Within DFT-PBE, SnSi2 [P6/mmm] is found to have a calculated density of 4.749 g/cc, a ⟨d_NN⟩ of 2.675 angstrom, an a of 4.232 angstrom, a c of 3.943 angstrom and a d_min(Sn–any atom) of 3.139 angstrom.
PMnO3 [P4mm] was studied in rev-vdW-DF2 (remark: not the ground state), where its calculated density equals 3.829 g/cc, its ⟨d_NN⟩ equals 1.842 angstrom, its a equals 3.378 angstrom, its c equals 5.090 angstrom and its average distance from the P site to its 4 nearest neighbors equals 1.923 angstrom.
PtCd [R-3m] was studied in DFT-PBEsol (remark: doubtful), where its calculated density equals 15.28 g/cc, its ⟨d_NN⟩ equals 2.821 angstrom and its c equals 13.57 angstrom.
Within DFT-PBE, wurtzite GaP [P63mc] is found to have a calculated density of 4.004 g/cc, a ⟨d_NN⟩ of 2.382 angstrom, an a of 3.883 angstrom, a c of 6.397 angstrom and an average distance from the Ga site to its 4 nearest neighbors of 2.385 angstrom. Measurements on GaP (P63mc) find a = 3.839, c = 6.34 Å (nanostructure, powder X-ray diffraction). Measurements on GaP (cubic -43m, F-43m) find a density of 4130 kg/m³, or 4.13 g/cm³.
Al2PBr [P4/mmm] was studied in DFT-PBEsol, where its calculated density equals 3.858 g/cc, its ⟨d_NN⟩ equals 2.846 angstrom, its a equals 4.694 angstrom, its c equals 3.220 angstrom and its average distance from the Al site to its 8 nearest neighbors equals 2.846 angstrom.
TaWNi3Cu [R3m] was studied in DFT (LDA), where its calculated density equals 13.89 g/cc, its ⟨d_NN⟩ equals 2.459 angstrom, its a equals 4.694 angstrom, its c equals 11.36 angstrom and its average distance from the Ni site to its 6 nearest neighbors equals 2.341 angstrom.
LuB6 [Pm-3m] was studied in DFT-PBEsol, where its calculated density equals 5.958 g/cc, its ⟨d_NN⟩ equals 1.805 angstrom, its a equals 4.058 angstrom and its average distance from the Lu site to its 24 nearest neighbors equals 2.980 angstrom. Experimentally, it has a density of 5.701 g/cm³ (X-ray density) and a = 4.11 Å (cubic, CsCl type).
TiGeO4 [P-421m] was studied in DFT-PBEsol, where its calculated density equals 5.128 g/cc, its ⟨d_NN⟩ equals 1.909 angstrom, its a equals 4.503 angstrom, its c equals 5.893 angstrom and its average distance from the Ti site to its 6 nearest neighbors equals 1.955 angstrom.
PtGe [P63/mmc] was studied in DFT-r2SCAN, where its calculated density equals 12.96 g/cc, its ⟨d_NN⟩ equals 2.591 angstrom, its a equals 3.836 angstrom, its c equals 5.382 angstrom and its average distance from the Ge site to its 6 nearest neighbors equals 2.591 angstrom.
Within DFT (LDA), TaBiO4 [Cmcm] is found to have a calculated density of 9.139 g/cc, a ⟨d_NN⟩ of 2.022 angstrom, an a of 3.900 angstrom, a unit-cell parameter b of 15.21 angstrom, a c of 5.563 angstrom and an average distance from the Ta site to its 6 nearest neighbors of 1.975 angstrom. Measurements on TaBiO4 (phase not stated) find a density of 9.149 g/cm³ (from XRD lattice parameters).
MgCdTe2 [P3m1] was studied in DFT-PBEsol, where its calculated density equals 4.810 g/cc, its ⟨d_NN⟩ equals 2.796 angstrom, its a equals 4.576 angstrom, its c equals 7.463 angstrom and its average distance from the Te site to its 4 nearest neighbors equals 2.801 angstrom.
HfZrO4 [I-4m2] was studied in DFT-PBE, where its calculated density equals 6.428 g/cc, its ⟨d_NN⟩ equals 2.075 angstrom, its a equals 4.018 angstrom, its c equals 10.68 angstrom and its average distance from the Zr site to its 6 nearest neighbors equals 2.110 angstrom.
CdSn4SeTe4 [I4mm] was studied in DFT-PBE, where its calculated density equals 6.284 g/cc, its ⟨d_NN⟩ equals 3.077 angstrom, its a equals 4.454 angstrom, its c equals 31.34 angstrom and its average distance from the Cd site to its 6 nearest neighbors equals 3.129 angstrom.
Within DFT-PBE, anatase TiO2 [I41/amd] (at 4.5 gigapascals) is found to have a calculated density of 3.874 g/cc, a ⟨d_NN⟩ of 1.935 angstrom and a d_min(Ti–any atom) of 1.935 angstrom. In the lab, TiO2 (anatase, I41/amd) at ambient pressure shows a density of 3.899 g/cm³ (299 K, X-ray cell volume).
Within PBE+D3(BJ), ScGaSe2Te [R3m] is found to have a calculated density of 5.486 g/cc, a ⟨d_NN⟩ of 2.675 angstrom, an a of 3.885 angstrom, a c of 27.81 angstrom and an average distance from the Sc site to its 6 nearest neighbors of 2.725 angstrom.
Within r2SCAN+D3(BJ), Y2Bi2NCl [P3m1] is found to have a calculated density of 7.295 g/cc, a ⟨d_NN⟩ of 2.825 angstrom, an a of 3.530 angstrom, a c of 27.22 angstrom and an average distance from the N site to its 6 nearest neighbors of 2.507 angstrom.